Computed values

Compound & Space group & System & Functional & Remark & Result & observed \\
\hline
ZrMo2O8 & P-3m1, no. 164 & - & GLLB-SC & - & conduction-band effective mass 1.08 m_e & - \\
ScPb2TaO6 & I4/m & - & DFT-LDA & doubtful: it includes the strain energy of another functional's geometry & energy relative to the Fm-3m phase -23.01 meV/atom & - \\
Pt3Zn7 & Amm2, no. 38 & - & PET-OMat-S (machine-learned potential) & - & softest optical mode frequency at q = 0 (negative if unstable) 39.05 cm-1 & - \\
CoIn8 & P-62m, no. 189 & +1.5% biaxial strain in the (0001) plane & r²SCAN & doubtful & E(ε) − E(0) 1.659 meV/atom & - \\
NbVI6 & P-31m, no. 162 & +1.5% uniaxial strain along [11-20], other dimensions held & r2SCAN+D3(BJ) & - & largest local spin magnetic moment μ_spin 2.468 μ_B; E(ε) − E(0) 0.428 meV/atom; uniaxial tensile stress (negative in compression) 0.333 GPa & - \\
Ti6C5N & C2/m, no. 12 & - & r²SCAN & - & density of states N(E) averaged over approximately E_F ± 0.4 eV 0.181 states/eV per atom & - \\
33R-SiC & - & -2.4% biaxial strain in the (10-10) plane & Vashishta (force field) & - & cell volume per atom 10.0 Å3/atom & unstrained SiC (P3m1): volume = 10.35 Å³/atom (diffraction) \\
ScNbMnFe & P42/mmc & - & GGA-PBEsol & - & E_f -0.08 eV per atom & - \\
Cu3AgO4 & Pmmm, no. 47 & - & GGA-PBEsol & - & E_f -0.47 eV per atom & - \\
AgAlP2SeS5 & P1, no. 1 & - & rev-vdW-DF2 & - & E_f -0.50 eV per atom & - \\
Sr2Ni3Sb4 & P-4m2 & - & PBEsol+DMFT & - & highest long-lived on-site d-electron moment in the paramagnetic (PM) phase 0.077 μ_B; highest instantaneous on-site magnetic moment of the d electrons 0.946 μ_B; mass enhancement m*/m 1.226 & - \\
Fe2Ni5Pd5 & Pmm2, no. 25 & Pmm2 order with 38% unlike pairs & r²SCAN & - & cell volume per atom 12.7 Å3/atom & - \\